DFT results

- K2Zn6O7 [P42/mnm]: r²SCAN+rVV10 volume 13 Å³/atom; vs experiment: K2Zn6O7 (P42nm): volume 13.20 Å³/atom (diffraction)
- tetragonal WHfC2 [I4_1/amd, No. 141], (100) slab: r2SCAN work function 3.5 eV